First-principles data

Crystal  Space group  Case  lab value  Functional  Remark  Volume per atom [Å³ per atom]
orthorhombic LaZr3  Pmm2, no. 25  -  -  GGA-PBEsol  -  24.6
orthorhombic LaYRhNi  Amm2, no. 38  -  -  PET-OMat-S (machine-learned potential)  -  22.0
orthorhombic ScZr4Al  Cmmm, no. 65  -  -  GGA-PBEsol  -  21.1
hexagonal TaMoRu3Ag3  P-6m2, no. 187  -  -  r2SCAN+D3(BJ)  -  15.1
cubic Mo6ZnSi  Pm-3, no. 200  -  -  TPSS  -  14.8
monoclinic La4Cr4SeS  C2/m, no. 12  -  -  HISS+SOC  not the ground state; doubtful  23.9
tetragonal LaFeGe3  I4mm, no. 107  -  volume = 19.01 Å³/atom (295 K, diffraction)  mBEEF  -  18.2
orthorhombic LaScInN3  Imm2, no. 44  -  -  r²SCAN  -  14.9
tetragonal TiRu3C2N2  I4/mmm, no. 139  -  -  GGA-PBEsol  -  9.6
cubic Pt7Te  Fm-3m, no. 225  -  -  r²SCAN  -  16.1
Cr2MoVN4  P3m1  -  -  GGA-PBEsol  -  8.5
orthorhombic TaPd2  Cmcm, no. 63  -  TaPd2 (Immm): volume = 15.36 Å³/atom (diffraction)  DFT-LDA  -  15.2
HfNbO4  I-4m2  at 8 GPa  -  MACE-MPA-0 (machine-learned potential)  -  13.0
rhombohedral Ti2W3  R-3m, no. 166  -  -  SevenNet-0 (machine-learned potential)  -  16.1
SrCu2SiS4  I-42m  +1.2% biaxial strain in the (001) plane  -  GGA-PBEsol  -  19.2
cubic ScAgCd2  Fm-3m, no. 225  +0.8% biaxial strain in the (111) plane  -  HSEsol  -  19.4
TiPtSi  P63mc  -  -  PET-OMat-S (machine-learned potential)  -  15.6
rhombohedral SrCaNH  R3m, no. 160  -  -  TPSS  -  17.9
hexagonal SrTe  P63/mmc, no. 194  at 6 GPa  -  r²SCAN  -  33.4
hexagonal ZnTe  P63mc, no. 186  -  ZnTe (F-43m): volume = 28.22 Å³/atom (diffraction)  GGA-PBEsol  -  27.9
RuNiCu  P3m1  -  -  MACE-MPA-0 (machine-learned potential)  -  12.4
tetragonal HfIn2Al  I-4m2, no. 119  -  -  r²SCAN  -  20.4
monoclinic SiS2  P21/c, no. 14  -  SiS2 (I-42d): volume = 21.34 Å³/atom (diffraction)  rVV10  -  23.1
BaGaBi  P3m1  -  -  MS2  -  33.2